Within r2SCAN, from the optical spectrum, AgCuKO4 in C2/m (wavelength: 633, thickness: 10) is found to have a free-carrier plasma energy of 1.65 eV.
Within r2SCAN+U, CoF6Mg2 in P42/mnm is found to have a density of 3.67 g/cm^3 and a decomposition energy ΔEd (compound minus competing phases) of 2 meV per atom.
Within PBEsol+DMFT at 600 K, LiO3Ru in R-3 (double counting: following, kelvin: 600) is found to have a DMFT magnetic-ion character of the band-edge states (lesser of the two edge values, 0 if there is no gap or a broad band defines it) of 54 %.
Within DFT-r2SCAN, CuSnF6 in P-1 is found to have an E_f of -2.38 eV per atom.
half-Heusler PdSnZr was studied in DFT-r2SCAN, where its E_f equals -0.86 eV per atom.
AsLi3P2Y2 in R3m was studied in DFT-r2SCAN, where its net magnetic moment μ equals 0.00 μB/atom.
Within DFT-r2SCAN, FePW in Pnma is found to have a rigidity modulus of 130 GPa and a Young's modulus of 342 GPa.
Within r2SCAN+U, FFe2GeO4 in C2/c is found to have a density of 4.43 g/cm^3 and a decomposition energy ΔEd (compound minus competing phases) of 69 meV per atom.
BBe2C in P-3m1 (spin-paired calculation) was studied in DFT-PBE, where its V/N equals 6.6 Å^3/atom.
Within DFT-r2SCAN, Ba2Cd9Zn8 in R-3m is found to have an E_f of -0.13 eV per atom.
Within DFT-r2SCAN, Na3Rh4Si4 in I-43m is found to have an E_f of -0.60 eV per atom.
Within DFT-r2SCAN, Ce2B3C5 in Amm2 is found to have a V/N of 10.8 Å^3/atom.
As measured, AuLi3O3 (P42/mnm) has a volume of 10.60 Å³/atom (diffraction). AuLi3O3 in P42/mnm was studied in the RPA on the volume (on PBEsol's orbitals), where its V_RPA equals 10.66 Å^3/atom.
MgOs2Si in Fm-3m was studied in DFT-PBE, where its E_f equals 0.01 eV per atom.
PbBiO2Br in P4/mmm (gap: HSE06, wavelength: 589, thickness: 500) was studied in r2SCAN+rVV10 with independent particles and HSE06's gap, where absorption reaches 1 per μm (remark: by direct transitions alone, 1.88 eV above the indirect gap), where its photon energy at which the absorption coefficient reaches 1 μm⁻¹ equals 3.28 eV.
Within r2SCAN+U, B3Fe2H2O8 in Cm is found to have a V/N of 7.5 Å^3/atom.